Relaxed structures from a DFT study of interstitial Cu in LaAlO3 (R-3c)

They can include metastable forms and reference structures, such as a clean host or a free molecule. Learned potentials proposed many of the starting structures, and made any amorphous part.

A periodic cell (Al40CuLa40O120, atomic moments summing to 0.7 μB), relaxed in r2SCAN:
201
Lattice="-2.6844 -4.6495 13.1107 8.0532 7.7492 8.7405 -13.4219 1.5498 4.3702" pbc="T T T"
La -5.374 0.008 3.281
O -2.855 0.02 3.256
La 0.01 -0.002 3.271
O -1.294 2.221 3.261
O 1.389 2.466 3.315
Al -2.686 1.543 4.367
Al -8.049 1.554 4.366
O -6.749 0.634 5.405
O -1.389 0.625 5.416
La -0.008 3.08 5.447
La -2.685 -1.546 5.468
O 1.301 0.846 5.455
O -9.428 0.858 5.455
O -4.076 0.872 5.467
O -7.895 3.07 5.508
La -5.367 3.099 5.455
O -2.526 3.062 5.495
O 2.822 3.066 5.497
Al -2.684 4.642 6.549
Al 2.639 4.626 6.523
Al -10.677 0.043 6.578
Al -5.364 0.013 6.551
Al 0.001 0.001 6.557
O -6.65 -0.835 7.641
O -10.861 1.603 7.595
La -8.036 1.579 7.648
O -5.522 1.594 7.601
La -2.679 1.555 7.642
O -0.145 1.59 7.585
O -9.345 3.811 7.641
O -3.973 3.783 7.63
O 1.382 3.806 7.639
O -1.291 -0.85 7.658
O -9.313 -0.597 7.693
O -3.971 -0.614 7.686
O -6.66 4.036 7.688
O -1.3 4.019 7.696
O 4.062 4.036 7.665
Al -8.036 -1.514 8.729
Al -2.685 -1.54 8.738
Al -10.733 3.105 8.733
Al -5.36 3.112 8.732
Al 0.004 3.101 8.729
O -1.398 -2.476 9.787
O -4.075 -2.22 9.824
La -10.727 0.007 9.843
La -5.363 0.024 9.824
La 0.003 0.002 9.827
O -9.434 2.193 9.785
O -4.067 2.183 9.78
O 1.305 2.177 9.768
O -6.752 2.432 9.838
O -1.377 2.396 9.817
O -5.187 4.631 9.846
La -2.672 4.645 9.816
La -8.054 4.652 9.826
La 2.702 4.651 9.823
O -1.391 6.821 9.782
O 3.976 6.852 9.756
O 1.285 7.053 9.819
O -13.279 -0.033 9.908
O -7.899 -0.015 9.88
O -2.531 -0.03 9.88
O 0.156 4.614 9.874
O 6.664 7.168 9.904
Al -5.374 -3.027 10.897
Al -8.05 1.56 10.926
Al -2.671 1.551 10.917
Al -5.357 6.187 10.898
Al 0.004 6.201 10.918
Al 5.363 6.215 10.944
O -2.803 3.136 11.939
O 2.554 3.144 11.943
O -6.671 5.24 11.925
O -5.466 7.838 11.897
O -4.01 -3.72 12.048
La -13.426 -1.546 12.039
O -10.885 -1.505 11.974
La -8.065 -1.533 12.015
O -5.52 -1.487 11.952
La -2.681 -1.537 12.015
O -0.149 -1.505 11.956
O -9.347 0.694 12.017
O -3.968 0.706 12.023
O 1.397 0.707 12.01
La -10.739 3.097 12.011
O -8.22 3.118 11.983
La -5.352 3.1 12.014
La 0.023 3.095 11.993
O -1.279 5.35 12.011
O 4.078 5.36 12.02
La -2.694 7.749 12.018
O -0.149 7.789 11.961
O -12.03 0.933 12.07
O -6.659 0.937 12.062
O -1.285 0.925 12.056
O -3.971 5.552 12.088
O 1.4 5.581 12.053
Al -2.674 -4.619 13.114
Al -10.739 0.003 13.113
Al -5.369 0.001 13.105
Al 0.006 0.002 13.098
Al -8.058 4.622 13.098
Al -2.619 4.611 13.076
Al 2.697 4.655 13.096
Cu -6.671 6.95 13.14
O -4.076 -0.933 14.147
O -1.337 3.717 14.115
O 3.993 3.73 14.137
La -10.756 -3.093 14.213
La -5.379 -3.092 14.201
O -2.51 -3.115 14.23
O -9.45 -0.919 14.158
O -12.135 -0.698 14.197
O -6.77 -0.701 14.188
O -1.384 -0.69 14.194
La -8.052 1.544 14.197
La -2.676 1.541 14.195
O 0.159 1.507 14.243
La 2.693 1.553 14.174
O -6.718 3.736 14.168
O -3.987 3.826 14.211
O -9.438 3.938 14.182
O 1.318 3.951 14.177
La 0.024 6.201 14.195
O 2.837 6.172 14.247
O -4.053 8.37 14.173
O -7.925 -3.128 14.253
O -10.587 1.51 14.253
O -5.23 1.483 14.26
O -7.987 6.123 14.303
O -2.505 6.145 14.275
La -4.952 5.979 14.521
Al -2.681 -1.556 15.284
Al -13.427 -1.545 15.299
Al -8.061 -1.548 15.291
Al -5.364 3.019 15.316
Al -10.727 3.099 15.28
Al 0.021 3.098 15.257
O -8.206 0.028 16.338
O -2.831 0.015 16.334
O -0.123 4.696 16.319
O 5.21 4.689 16.34
O -14.715 -2.39 16.396
O -9.352 -2.402 16.385
O -12.032 -2.168 16.436
O -6.665 -2.184 16.424
La -10.737 0.005 16.381
La -5.37 -0.017 16.388
La -0.009 -0.001 16.363
O -6.671 2.221 16.382
O -1.306 2.262 16.378
O -9.341 2.478 16.427
O 1.386 2.481 16.4
La -8.04 4.65 16.39
O -5.472 4.617 16.427
La -2.635 4.599 16.444
La 2.68 4.668 16.367
O -6.636 7.097 16.437
O -3.996 2.413 16.451
O -3.92 6.92 16.477
Al 2.681 1.555 17.406
Al -8.051 1.546 17.475
Al -2.702 1.52 17.478
Al -5.365 6.204 17.559
O -12.121 0.623 18.505
O -6.758 0.622 18.524
O -1.407 0.622 18.511
O 1.251 0.868 18.506
La -0.072 3.165 18.491
O 1.297 5.316 18.501
La -13.414 -1.539 18.567
O -4.073 0.837 18.579
O -9.441 0.863 18.561
O -7.891 3.067 18.614
La -5.362 3.087 18.582
O -2.565 3.064 18.624
O 2.795 3.115 18.557
O -4.082 5.285 18.575
O -6.761 5.512 18.59
O -1.385 5.498 18.563
Al -10.734 0.009 19.653
Al -8.052 4.653 19.662
Al -2.705 4.661 19.69
La 2.337 1.743 20.478
O -10.892 1.594 20.679
La -8.046 1.554 20.744
O -5.518 1.581 20.707
O -0.152 1.614 20.669
O -9.35 3.799 20.736
O 1.324 3.882 20.725
La -2.704 1.552 20.754
O -3.991 3.798 20.776
O -6.675 4.024 20.816
O -1.329 4.032 20.812
Al -5.375 3.098 21.856
Al -0.051 3.136 21.862
O -9.463 2.197 22.879
O -6.756 2.398 22.937
La -8.056 4.656 22.931
O -5.23 4.611 23.006

A periodic cell (Al40CuLa40O120, charge +2, atomic moments summing to 0.9 μB), relaxed in r2SCAN:
201
Lattice="-2.6844 -4.6495 13.1107 8.0532 7.7492 8.7405 -13.4219 1.5498 4.3702" pbc="T T T"
La -5.388 0.001 3.304
O -2.818 -0.025 3.303
La 0.016 0.005 3.285
O -1.254 2.173 3.272
O 1.431 2.425 3.251
Al -8.052 1.549 4.378
Al -2.687 1.551 4.364
O -2.554 3.12 5.423
O 2.818 3.124 5.437
La -2.683 -1.541 5.474
O -6.797 0.659 5.486
O -1.431 0.675 5.49
O -9.479 0.918 5.468
O -4.118 0.919 5.451
O 1.253 0.927 5.468
La -5.366 3.103 5.462
La -0.017 3.093 5.453
Al 2.666 4.629 6.521
Al -10.739 0.004 6.565
Al -5.376 0.004 6.555
Al -0.005 -0.002 6.551
O -6.634 -0.916 7.648
O -1.263 -0.925 7.637
O -9.318 -0.671 7.625
O -3.943 -0.662 7.611
La -8.055 1.548 7.65
La -2.7 1.543 7.637
O -3.943 3.732 7.643
O 4.11 3.938 7.592
O -6.625 3.991 7.625
O -1.267 3.964 7.609
O -10.869 1.529 7.687
O -5.507 1.534 7.67
O -0.135 1.511 7.685
O -9.304 3.731 7.66
O 1.412 3.73 7.683
O 2.594 6.157 7.708
Al -8.059 -1.545 8.744
Al -2.687 -1.533 8.734
Al -10.736 3.099 8.747
Al -5.37 3.101 8.733
Al -0.06 3.061 8.721
Cu 4.027 5.424 8.74
O -4.108 -2.149 9.826
O -13.3 0.026 9.788
La -10.735 0.003 9.831
O -7.925 0.024 9.806
La -5.38 0.022 9.824
O -2.55 0.018 9.804
La -0.013 -0.02 9.836
O -1.454 2.447 9.823
O -6.801 2.474 9.829
La -8.034 4.648 9.806
La -2.684 4.642 9.828
O 0.008 4.649 9.837
O -5.234 4.661 9.8
O 1.253 7.087 9.842
O 6.641 7.119 9.798
O -1.414 -2.416 9.854
O -9.487 2.227 9.876
O -4.124 2.217 9.863
O 1.22 2.221 9.905
O -1.431 6.882 9.869
O 3.943 6.911 9.888
La 2.303 4.396 10.153
Al -5.365 -3.031 10.902
Al -2.701 1.54 10.917
Al -8.057 1.553 10.925
Al -5.311 6.17 10.897
Al -0.058 6.229 10.954
Al 5.387 6.22 10.96
O -3.904 -3.77 11.946
O -0.134 -1.568 12.048
La -13.393 -1.537 11.995
La -8.056 -1.534 12.012
La -2.671 -1.531 12.015
O -9.313 0.634 12.024
O -3.949 0.638 12.017
O 1.424 0.599 12.025
O -11.999 0.863 11.982
O -6.631 0.882 11.986
O -1.27 0.866 11.997
La -10.749 3.079 12.018
La -5.361 3.093 12.011
O -2.805 3.075 12.049
O -6.622 5.312 12.009
O -1.284 5.299 12.047
O 4.078 5.266 12.014
O -3.938 5.517 11.982
O 1.367 5.51 12.042
O -5.377 7.75 12.014
La -2.685 7.757 12.022
O -10.856 -1.583 12.057
O -5.491 -1.563 12.051
La -0.126 3.049 12.116
O 2.502 3.043 12.102
O -8.184 3.082 12.05
O -0.135 7.738 12.051
Al -10.735 -0.006 13.114
Al -5.371 0.007 13.107
Al 0.003 -0.017 13.117
Al -8.037 4.606 13.106
Al -2.702 4.656 13.12
Al 2.677 4.649 13.179
O -7.963 6.242 14.143
La -10.745 -3.091 14.211
O -7.922 -3.082 14.171
La -5.357 -3.079 14.202
O -2.55 -3.062 14.166
O -9.475 -0.881 14.235
O -4.107 -0.863 14.239
O -12.157 -0.637 14.205
O -6.793 -0.633 14.197
O -1.421 -0.625 14.214
La -8.05 1.535 14.208
La -2.712 1.537 14.226
La 2.684 1.535 14.202
O -10.615 1.564 14.17
O -5.25 1.583 14.164
O 0.135 1.57 14.175
O -6.805 3.802 14.242
O -1.437 3.761 14.241
O 3.94 3.766 14.233
O -9.505 4.016 14.222
O -4.123 4.024 14.199
O 1.248 4.03 14.238
La -5.344 6.208 14.196
O -2.579 6.221 14.187
La -0.023 6.204 14.224
O 2.818 6.221 14.183
O -4.102 8.434 14.243
Al -8.049 -1.553 15.296
Al -13.405 -1.54 15.304
Al -2.679 -1.548 15.299
Al -10.741 3.031 15.32
Al -5.374 3.105 15.295
Al -0.003 3.1 15.316
O -6.62 -2.226 16.345
O -6.635 7.059 16.328
O -9.305 -2.474 16.392
O -14.652 -2.446 16.399
O -11.982 -2.216 16.359
La -10.726 -0.021 16.397
O -8.181 -0.024 16.415
La -5.371 -0.002 16.391
O -2.806 -0.026 16.433
La -0.003 -0.008 16.376
O -6.631 2.178 16.375
O -1.251 2.168 16.397
O -9.315 2.421 16.368
O -3.941 2.426 16.354
O 1.428 2.434 16.359
La -8.057 4.639 16.402
O -5.503 4.626 16.421
O -0.15 4.624 16.436
O 5.234 4.63 16.417
La -2.692 4.651 16.4
La 2.686 4.666 16.388
O -3.953 6.832 16.387
Al 2.691 1.551 17.413
Al -16.046 -3.061 17.5
Al -8.047 1.546 17.477
Al -2.681 1.551 17.487
Al -5.372 6.198 17.475
O -7.903 3.126 18.526
O -2.55 3.123 18.541
O 2.866 3.157 18.489
La -13.406 -1.543 18.585
O -10.599 -1.534 18.551
O -12.163 0.662 18.61
O -6.788 0.672 18.596
O -1.418 0.69 18.633
O -9.472 0.917 18.574
O -4.1 0.917 18.574
O 1.291 0.933 18.578
La -5.36 3.098 18.563
La 0.003 3.111 18.56
O -4.112 5.324 18.608
O 1.262 5.329 18.594
O -6.802 5.582 18.565
O -1.422 5.572 18.587
Al -8.051 4.65 19.646
Al -10.73 -0.004 19.666
Al -5.367 -0.004 19.657
Al -2.679 4.645 19.666
La 3.066 1.803 20.439
La -8.03 1.546 20.738
O -9.301 3.72 20.724
O 1.452 3.734 20.739
O -1.248 3.948 20.72
O -6.616 3.989 20.721
O -10.872 1.529 20.779
O -5.475 1.528 20.775
La -2.709 1.54 20.765
O -3.929 3.725 20.763
Al -5.351 3.093 21.842
Al -0.016 3.143 21.856
La -7.928 4.701 22.846
O -9.42 2.239 22.919
O -6.769 2.451 22.914
O -5.249 4.675 22.913

A periodic cell (Al16CuLa16O48, charge +1), relaxed in r2SCAN with forces of up to 0.11 eV/Å left:
81
Lattice="-5.3688 3.0997 8.7405 -5.3688 -3.0997 -8.7405 0 -6.1993 8.7405" pbc="T T T"
La -5.381 -3.118 -5.467
Al -2.696 -1.583 -4.352
O -6.682 -2.438 -3.394
O -5.228 -4.706 -3.265
O -4.064 -2.25 -3.236
Al -5.359 -3.121 -2.186
La -5.385 -6.211 -1.091
O -6.62 -4.018 -1.072
La -2.693 -1.572 -1.106
O -5.568 -1.525 -1.105
O -4 -3.744 -1.045
La -8.039 -1.155 -0.812
O -6.759 -5.566 1.038
O -4.057 -0.916 1.017
O -5.242 -7.764 1.127
O -4.054 -5.352 1.121
O -7.898 -3.096 1.107
La -5.384 -3.119 1.069
O -2.521 -3.131 1.084
O -9.447 -0.856 1.082
O -1.378 -0.696 1.124
O -6.737 -0.65 1.172
Al -2.694 -1.566 2.124
Al -5.402 -6.21 2.184
Al -8.058 -1.561 2.239
O -6.706 -7.073 3.242
O -5.562 -4.656 3.241
La -2.678 -4.744 3.209
O -4.014 -2.473 3.193
O -9.375 -2.435 3.233
O -2.854 -0.023 3.246
O -4.009 -6.866 3.33
La -8.064 -4.671 3.256
O -1.305 -2.268 3.28
O -6.695 -2.216 3.344
O -8.23 0.001 3.277
La -5.367 -0.011 3.293
Al -10.694 -3.145 4.344
Al -5.413 -3.143 4.346
La -2.702 -1.978 5.187
O -4.024 -4.052 5.345
O -9.398 -4.017 5.374
O -6.764 0.613 5.411
O -4.155 0.899 5.411
O -2.528 -6.264 5.498
O -7.902 -6.234 5.527
La -5.388 -6.235 5.459
O -1.331 -3.885 5.471
O -6.714 -3.81 5.512
La -8.065 -1.558 5.464
O -5.19 -1.602 5.469
Al -8.059 -4.61 6.536
Al -5.406 -0.011 6.545
Cu -2.717 0.004 6.533
Al -2.695 -4.722 6.564
O -4.036 -5.52 7.591
O -9.419 -5.446 7.631
O -8.23 -3.064 7.599
La -5.362 -3.096 7.641
O -2.847 -3.099 7.578
O -6.695 -0.88 7.598
O -5.523 1.572 7.625
O -1.354 -5.317 7.721
O -4.075 -0.697 7.75
O -6.725 -5.272 7.759
Al -2.686 -1.573 8.746
Al -8.059 -1.548 8.713
Al -5.335 -6.182 8.757
Al -0.057 -6.185 8.753
La -2.687 -4.652 9.838
O -6.744 -2.466 9.768
La -5.369 -0.01 9.825
O -5.183 -4.67 9.861
La -8.077 -4.583 9.894
O -4.048 -2.246 9.854
Al -5.349 -3.115 10.914
O -6.694 -3.98 11.98
O -5.518 -1.562 11.97
O -3.988 -3.748 12.059
Al -2.698 -4.648 13.085
La -5.37 -3.119 14.195

A periodic cell (Al40CuLa40O120, charge +1), relaxed in r2SCAN:
201
Lattice="-2.6844 -4.6495 13.1107 8.0532 7.7492 8.7405 -13.4219 1.5498 4.3702" pbc="T T T"
La -5.368 0.004 3.28
O -2.842 -0.027 3.266
La 0.002 -0.002 3.269
O -1.291 2.209 3.257
O 1.391 2.449 3.306
Al -2.691 1.565 4.343
Al -8.054 1.55 4.375
O -1.322 0.675 5.373
O -4.174 0.938 5.4
O -6.801 0.632 5.462
O -9.473 0.908 5.47
O 1.293 0.894 5.487
O -7.894 3.091 5.474
La -5.376 3.107 5.46
O -2.535 3.096 5.503
La -0.002 3.09 5.463
O 2.842 3.094 5.468
Cu -2.695 0.007 6.547
Al -5.403 0.005 6.552
Al 0.031 -0.007 6.561
Al 2.679 4.652 6.55
O -6.66 -0.896 7.625
O -10.906 1.549 7.645
La -8.062 1.551 7.65
O -9.344 3.745 7.635
O 1.403 3.757 7.635
La 5.363 6.203 7.627
O -1.199 -0.936 7.705
O -4.045 -0.676 7.738
O -9.331 -0.639 7.666
O -5.513 1.581 7.65
O -0.17 1.572 7.659
O -4.01 3.859 7.668
O -6.672 4.017 7.679
O -1.306 4.022 7.706
O 4.084 4.006 7.657
La -2.666 1.956 7.943
Al -8.047 -1.547 8.74
Al -10.741 3.095 8.744
Al -2.675 -1.564 8.766
Al -5.423 3.134 8.764
Al 0.048 3.128 8.763
O -1.419 -2.471 9.837
O -13.276 -0.034 9.831
La -10.727 -0.004 9.834
O -7.881 -0.001 9.838
La -5.367 0.002 9.842
O -2.523 0.027 9.846
La 0.002 -0.007 9.833
O -9.457 2.186 9.816
O 1.282 2.192 9.82
La -8.07 4.658 9.835
O 0.183 4.665 9.837
La 2.695 4.651 9.821
O 3.963 6.837 9.8
O -1.4 6.854 9.822
O 1.281 7.113 9.847
O 6.652 7.097 9.838
O -4.073 -2.209 9.855
O -4.096 2.249 9.862
O -6.782 2.458 9.854
O -1.394 2.501 9.903
O -5.232 4.661 9.859
La -2.7 4.764 9.917
Al -5.362 -3.098 10.924
Al -8.051 1.55 10.926
Al 2.672 1.54 10.923
Al -5.385 6.208 10.932
Al 0.014 6.208 10.93
Al 5.37 6.196 10.86
Al -2.683 1.551 10.995
O -3.961 -3.741 12.039
La -8.049 -1.554 12.015
La -2.684 -1.557 12.029
O -10.895 -1.543 12.01
O -5.528 -1.543 12.01
O -0.166 -1.55 12.018
O -9.316 0.641 12.013
O -3.964 0.649 12.016
O 1.407 0.633 12.007
O -11.991 0.915 12.022
O -6.64 0.917 12.036
La -10.732 3.097 12.012
O -8.219 3.103 12.014
La -5.373 3.105 12.031
O -2.845 3.104 12.045
La -0.01 3.098 12.033
O 2.504 3.084 12.016
O 4.081 5.248 11.952
O -6.647 5.297 12.01
O -1.28 5.297 12.003
O -3.958 5.562 12.038
O 1.405 5.556 12.033
O -5.533 7.756 12.007
La -2.681 7.774 12.038
O -0.161 7.753 12.02
O -1.276 0.91 12.055
Al -10.734 -0.002 13.109
Al -5.366 0.001 13.112
Al 0.001 -0.006 13.116
Al -2.681 4.647 13.131
Al 2.64 4.621 13.09
Al -8.056 4.65 13.093
Al -5.369 9.296 13.111
La 5.358 5.788 13.914
O 3.994 3.725 14.148
La -10.732 -3.098 14.205
O -7.884 -3.102 14.206
La -5.366 -3.096 14.194
O -2.523 -3.108 14.213
O -9.463 -0.913 14.193
O -4.089 -0.91 14.184
O -1.404 -0.653 14.224
O -12.153 -0.643 14.207
O -6.779 -0.643 14.206
O -10.575 1.545 14.203
La -8.056 1.525 14.187
O -5.203 1.542 14.216
La -2.678 1.543 14.227
O 0.167 1.541 14.214
La 2.679 1.529 14.203
O -6.777 3.735 14.186
O -1.398 3.741 14.197
O -9.456 4.001 14.22
O -4.088 4 14.215
O 1.284 3.992 14.218
O -7.89 6.192 14.18
La -5.36 6.192 14.192
O -2.515 6.194 14.21
La -0.004 6.199 14.21
O 2.857 6.176 14.195
O -4.095 8.379 14.187
Al -8.05 -1.552 15.294
Al -2.687 -1.552 15.299
Al -13.422 -1.549 15.3
Al -5.351 3.089 15.292
Al 0.008 3.095 15.302
Al -2.684 7.747 15.297
La -8.037 4.535 16.307
O 5.222 4.651 16.349
O -14.694 -2.458 16.386
O -9.318 -2.459 16.389
O -12.009 -2.189 16.402
O -6.63 -2.178 16.384
La -10.739 -0.004 16.389
O -8.212 -0.001 16.382
La -5.368 0.004 16.379
O -2.847 0.001 16.386
La -0.005 -0.007 16.394
O -6.655 2.21 16.374
O -1.273 2.194 16.38
O -9.336 2.444 16.402
O -3.956 2.449 16.41
O 1.409 2.463 16.408
O -5.503 4.636 16.365
La -2.665 4.638 16.389
O -0.155 4.653 16.386
La 2.69 4.657 16.389
O -3.952 6.839 16.37
O -6.638 7.048 16.362
Al -8.054 1.533 17.485
Al -2.676 1.545 17.488
Al 2.679 1.553 17.477
Al -5.311 6.162 17.458
O -6.766 0.643 18.542
O -4.062 5.279 18.544
O 1.297 5.299 18.547
La -13.423 -1.547 18.581
O -12.144 0.636 18.557
O -1.406 0.635 18.556
O -9.462 0.886 18.584
O -4.079 0.9 18.592
O 1.276 0.905 18.583
O -7.902 3.062 18.593
La -5.364 3.105 18.568
O -2.512 3.092 18.584
La 0.008 3.106 18.57
O 2.85 3.098 18.577
O -6.724 5.436 18.556
O -1.391 5.551 18.589
Al -10.747 -0.002 19.668
Al -5.371 0.057 19.65
Al -8.049 4.59 19.685
Al -2.672 4.65 19.667
O -5.519 1.585 20.742
O -9.34 3.746 20.742
O 1.407 3.752 20.74
La -8.058 1.543 20.768
O -10.907 1.556 20.75
La -2.676 1.569 20.76
O -0.164 1.556 20.75
O -3.957 3.761 20.75
O -6.654 4.004 20.793
O -1.275 4.011 20.777
La -5.359 6.192 20.764
Al -5.365 3.115 21.849
Al 0.002 3.104 21.847
O -9.464 2.199 22.925
O -6.765 2.438 22.96
La -8.052 4.647 22.953
O -5.208 4.648 22.953

A periodic cell (Al16CuLa16O48, charge +1), relaxed in r2SCAN with forces of up to 0.14 eV/Å left:
81
Lattice="-5.3688 3.0997 8.7405 -5.3688 -3.0997 -8.7405 0 -6.1993 8.7405" pbc="T T T"
La -5.372 -3.524 -5.724
Al -8.038 -1.548 -4.364
O -5.37 -4.563 -3.436
O -3.981 -2.237 -3.197
O -6.8 -2.283 -3.116
Al -5.356 -3.095 -2.176
O -3.972 -3.939 -1.213
La -5.347 -6.178 -1.089
O -6.633 -3.982 -1.113
La -8.04 -1.539 -1.093
La -2.671 -1.536 -1.101
O -5.337 -1.6 -0.965
Al -8.008 -4.641 0.002
Al -2.695 -4.638 -0.003
Al -5.347 0.009 0.068
O -2.697 -3.004 0.941
O -5.358 -7.666 0.96
O -8.026 -3.01 0.954
O -4.079 -5.275 1.099
La -5.355 -3.093 1.083
O -9.374 -0.731 1.107
O -1.364 -0.714 1.07
O -6.728 -5.33 1.202
O -6.702 -0.675 1.153
O -4.037 -0.684 1.202
Al -5.344 -6.167 2.153
Al -7.992 -1.569 2.17
Al -2.712 -1.579 2.164
O -3.848 -6.958 3.087
O -1.295 -2.466 3.134
O -6.719 -7.044 3.182
O -9.364 -2.445 3.199
O -6.673 -2.417 3.196
O -3.974 -2.436 3.245
La -8.021 -4.662 3.278
La -2.68 -4.658 3.272
La -5.339 0.021 3.283
O -5.336 -4.731 3.443
O -8.045 -0.096 3.392
O -2.629 -0.115 3.397
Cu -5.293 -7.712 4.31
Al -5.348 -3.047 4.36
O -2.697 -6.081 5.35
O -5.363 -1.429 5.323
O -8.018 -6.082 5.354
O -9.398 -3.772 5.549
O -1.359 -3.757 5.492
O -6.706 -3.741 5.548
La -8.042 -1.522 5.463
La -2.657 -1.528 5.475
O -4.052 0.895 5.476
O -4.038 -3.733 5.606
O -6.731 0.859 5.563
La -5.357 -5.79 5.75
Al -5.349 0.017 6.536
Al -8.081 -4.61 6.576
Al -2.624 -4.613 6.575
O -1.294 -5.502 7.544
O -9.363 -5.514 7.592
O -6.699 -5.445 7.646
O -6.647 -0.879 7.628
O -3.975 -0.848 7.555
O -3.967 -5.465 7.677
La -5.348 -3.018 7.722
O -8.054 -3.168 7.787
O -2.626 -3.173 7.791
O -5.338 1.458 7.751
Al -10.719 -6.19 8.685
O -5.355 -4.546 9.739
La -8.023 -4.652 9.832
La -2.654 -4.644 9.84
La -5.349 -0.074 9.763
O -6.731 -2.241 9.933
O -4.049 -2.21 9.856
Al -5.344 -3.106 10.952
O -3.954 -3.951 11.923
O -6.62 -3.989 12.022
O -5.328 -1.66 12.159
Al -7.999 -4.639 13.108
Al -5.351 -0.052 13.124
La -5.348 -3.109 14.205

A periodic cell (Al40CuLa40O120, charge +1), relaxed in r2SCAN:
201
Lattice="-2.6844 -4.6495 13.1107 8.0532 7.7492 8.7405 -13.4219 1.5498 4.3702" pbc="T T T"
O 1.432 2.416 3.23
O -2.808 -0.042 3.343
La -0.001 -0.002 3.273
O -1.263 2.166 3.26
Al -8.061 1.491 4.387
Al -2.686 1.555 4.372
O 2.817 3.142 5.408
O -2.569 3.159 5.382
La -2.681 -1.53 5.46
O -6.782 0.74 5.519
O -1.421 0.718 5.515
O -9.472 0.916 5.484
O -4.098 0.948 5.491
O 1.26 0.943 5.476
La -5.38 3.118 5.459
La -0.006 3.102 5.455
Al -5.369 0.021 6.548
Al 0 0.005 6.551
Al 2.685 4.651 6.556
O -6.646 -0.918 7.622
O -1.262 -0.928 7.628
O -9.327 -0.689 7.612
O -3.957 -0.732 7.589
La -2.683 1.556 7.642
O -3.963 3.717 7.614
O 1.416 3.72 7.624
O -6.649 3.922 7.599
O -1.272 3.921 7.592
O 4.11 3.961 7.603
O -10.873 1.515 7.699
La -8.048 1.546 7.66
O -5.477 1.497 7.729
O -0.112 1.498 7.723
O -9.306 3.706 7.651
O 2.548 6.158 7.708
La 5.37 6.192 7.67
Al -8.067 -1.542 8.742
Al -2.67 -1.538 8.747
Al -10.738 3.102 8.742
Al -5.371 3.102 8.739
Al -0.001 3.098 8.738
O 0.104 4.703 9.749
La -10.742 0.005 9.809
O -7.918 0.041 9.772
La -0.002 0 9.824
O -13.298 0.051 9.762
O -2.573 0.063 9.75
La -8.052 4.647 9.843
La -2.688 4.643 9.835
O -5.259 4.701 9.755
La 2.677 4.656 9.82
O -1.425 -2.363 9.902
O -4.106 -2.156 9.854
La -5.368 0.031 9.853
O -9.481 2.239 9.873
O -4.099 2.277 9.885
O 1.275 2.279 9.879
O -6.786 2.479 9.854
O -1.408 2.482 9.864
O -1.415 6.932 9.891
O 3.955 6.889 9.869
O 1.274 7.117 9.858
O 6.633 7.133 9.853
Al -5.368 -3.099 10.944
Al -8.056 1.549 10.921
Al -2.683 1.551 10.927
Al 2.695 1.567 10.894
Al -5.372 6.194 10.928
Al -0.002 6.178 10.932
Al 5.372 6.199 10.927
O 1.338 0.649 11.926
O -3.949 -3.792 11.991
O -10.876 -1.6 12.046
La -8.048 -1.561 12.006
La -2.683 -1.55 12.028
O -9.315 0.607 11.982
O -3.957 0.611 11.991
O -12.003 0.841 11.955
O -1.277 0.821 11.972
O -6.634 0.852 11.976
La -10.741 3.103 12.004
La -5.366 3.098 12.022
La 0.008 3.081 12.019
O -6.63 5.254 12.004
O -1.272 5.25 11.989
O 4.101 5.282 11.996
O -3.949 5.482 11.964
O 1.412 5.458 11.961
La -2.688 7.729 12.018
La 2.691 7.748 12.004
O -5.502 -1.593 12.076
O -0.084 -1.635 12.091
O -2.803 3.04 12.096
O 2.596 3.05 12.123
O -8.191 3.057 12.07
O -5.497 7.697 12.087
O -0.094 7.658 12.112
Al -10.736 -0.004 13.04
Al -5.37 -0.003 13.11
Al -0.028 -0.011 13.121
Al -8.057 4.647 13.107
Al -2.686 4.644 13.108
Al 2.69 4.705 13.093
Al -5.369 9.294 13.116
O -7.905 -3.078 14.143
O -2.551 -3.06 14.147
O -10.621 1.567 14.127
O -5.239 1.589 14.142
O -7.922 6.235 14.149
O -2.563 6.24 14.137
O 2.777 6.288 14.109
La -5.354 -3.101 14.202
O -9.449 -0.904 14.166
O -4.111 -0.858 14.244
O -12.16 -0.673 14.177
O -6.782 -0.623 14.214
O -1.447 -0.609 14.205
La -8.054 1.548 14.188
La -2.694 1.554 14.204
O 0.129 1.613 14.157
O -6.806 3.781 14.25
O -1.418 3.816 14.247
O -9.492 4.047 14.194
O -4.111 4.034 14.217
La -5.374 6.202 14.204
La -0.008 6.201 14.217
O -4.107 8.444 14.244
O 3.982 3.924 14.298
O 1.294 4.04 14.263
La 2.667 1.965 14.493
Al -13.474 -1.586 15.276
Al -8.007 -1.577 15.268
Al -2.685 -1.548 15.295
Al -5.371 3.097 15.294
Al -0.051 3.127 15.322
Al -2.691 7.749 15.293
La -10.733 -0.421 16.105
O -9.351 -2.491 16.328
O -12.04 -2.379 16.292
O -6.639 -2.267 16.343
O -9.228 2.427 16.253
O -3.942 2.408 16.343
O -6.633 7.052 16.345
O -14.704 -2.499 16.361
O -8.185 -0.063 16.433
La -5.359 -0.004 16.384
O -2.817 -0.039 16.446
La -0.006 -0.001 16.398
O -6.603 2.156 16.386
O -1.274 2.173 16.376
O 1.392 2.458 16.427
O -5.503 4.609 16.442
O -0.152 4.629 16.446
La -8.052 4.654 16.375
La -2.704 4.653 16.388
O -3.953 6.817 16.367
O 5.293 4.603 16.49
La 2.704 4.763 16.481
Cu -10.72 1.56 17.465
Al -8.021 1.558 17.468
Al -2.686 1.553 17.479
Al -5.372 6.204 17.475
Al 2.679 1.554 17.552
O -10.653 -1.503 18.466
O -2.556 3.144 18.514
O 2.82 3.148 18.545
O -7.972 3.181 18.498
La -13.426 -1.554 18.585
O -6.778 0.728 18.619
O -1.423 0.699 18.615
O -4.099 0.94 18.597
O 1.258 0.943 18.607
La -5.37 3.1 18.563
La -0.011 3.108 18.584
O -4.107 5.342 18.599
O 1.272 5.347 18.601
O -6.775 5.597 18.599
O -1.414 5.582 18.595
O -12.24 0.676 18.698
O -9.393 0.898 18.663
Al -2.688 4.649 19.646
Al -10.753 -0.013 19.688
Al -5.372 -0.002 19.662
Al -8.006 4.683 19.683
La -2.688 1.518 20.736
O -3.95 3.706 20.736
O 1.411 3.717 20.737
O -6.632 3.911 20.686
O -1.276 3.95 20.729
La -5.367 6.197 20.741
O -10.858 1.535 20.83
La -8.054 1.548 20.765
O -5.482 1.486 20.84
O -9.319 3.771 20.784
Al -5.387 3.088 21.843
Al 0.01 3.092 21.848
La -2.706 4.537 22.849
O -5.297 4.695 22.839
O -9.476 2.256 23.005
O -6.795 2.478 22.961
La -8.059 4.65 22.959
